compound  symmetry  case  functional  mean atomic volume [Å³/atom]  experiment
MgZrRuRh  P4mm  -  r2SCAN  16  -
SrPd2SnP  I4mm  -  r2SCAN+SOC  21  -
Hf3Te2  I4/mmm, tetragonal  -  HSE06+D3(BJ)  23  -
Ga4Ge2TeSe  I-4, tetragonal  -  HSE06  25  -
ScBi2SbS6  P1  +2.4% uniaxial strain along [001]  PET-OMAD-S (machine-learned potential)  26  -
NaAgO2  C2/m, monoclinic  -  PBEsol+D3  13  -
MgHg4Te5  R3m, rhombohedral  -  r2SCAN  35  -
AlSeF  C2/m  -  LDA  18  -
Zr2NbAu  P4/mmm  -  LDA  19  -
CrSi2  Fddd, orthorhombic  (001) in-plane biaxial strain of +2%  revM06  12  unstrained CrSi2 (P6422): volume = 12.02 Å³/atom (diffraction)
PdGeSe4  P2/m  -  r2SCAN+rVV10  23  -
Ta3Rh  Pm-3n  -  MACE-MPA-0 (machine-learned potential)  17  -
C54 TiGe2  -  -  rev-vdW-DF2  16  volume = 15.97 Å³/atom (diffraction)
SiBr2Cl  C2/m, monoclinic  at 2 GPa  LDA  25  -
thoreaulite (SnTa2O6)  -  -  HSE06  13  SnTa2O6 (Cc): volume = 12.85 Å³/atom (diffraction)
3R-MoSSe  -  at 2 GPa  PET-OMat-S+D3(BJ) (machine-learned potential)  18  -